{"formula": "MgCdZn2Te4", "sg": "R3m", "case": "(11-20) surface, 8.8 Å film", "xc": "HSE", "ionization potential [eV]": 5.91}
{"formula": "MgS", "sg": "Cmc21, No. 36", "xc": "LAK", "volume [Å³ per atom]": 22.7, "experimental value": "MgS (Fm-3m): volume = 17.61 Å³/atom (diffraction)"}
{"formula": "V7Rh", "sg": "I4/mmm, No. 139", "xc": "r²SCAN", "lattice constant a [Å]": 4.204, "lattice constant c [Å]": 11.92, "density [g/cm³]": 7.242, "mean distance to the nearest neighbour [Å]": 2.546, "shortest distance between two atoms [Å]": 2.532}
{"formula": "MoVTe4", "sg": "Cm, No. 8", "case": "2D sheet, 2 monolayers", "xc": "HSE06+D3(BJ)", "calculated band gap [eV]": 0.00}